DFT results

Calculations on Sc₂AuZn [Fm-3m] with r²SCAN yield a volume of 19 Å³/atom. With r²SCAN, we obtain for SrCa2Ni [C2/m] a volume of 34 Å³/atom. With r²SCAN, we obtain for Y₃Mg₇Pt₄ [C2/m] a volume of 21 Å³/atom. With r2SCAN+U, we obtain for Rb₂Pu₃VO₁₂ [C2/m] a volume of 17 Å³/atom. Calculations on CuSbS3 [R-3] with r2SCAN+rVV10 yield a volume of 21 Å³/atom. Calculations on C₈H₂O₄F₄·2H₂O [P2₁/c] with r2SCAN+rVV10 yield a volume of 9 Å³/atom. Experimentally, it has a volume of 10.53 Å³/atom (293 K, diffraction). Calculations on (SF3)(BF4) [Pnma] with r2SCAN+rVV10 yield a volume of 12 Å³/atom. In the lab, it shows a volume of 13.77 Å³/atom (diffraction). Calculations on Y2Zn5Al3 [Ibam] with r²SCAN yield a volume of 18 Å³/atom.